DFT results

Al2KRbCl8 in Cmmm, no. 65 by PBEsol → volume per atom 25.9 Å^3/atom
soda niter (NaNO3) by SevenNet-0 (machine-learned potential) → volume per atom 13.0 Å^3/atom; vs experiment: volume = 12.50 Å³/atom (diffraction)
SiS2 in P6222, no. 180 by PBE+D3(BJ) → volume per atom 26.3 Å^3/atom; vs experiment: SiS2 (I-42d): volume = 21.34 Å³/atom (diffraction)
V2Ti3N5 in R-3m, no. 166, at 5 GPa by PET-MAD-S 1.6 (machine-learned potential) → volume per atom 9.0 Å^3/atom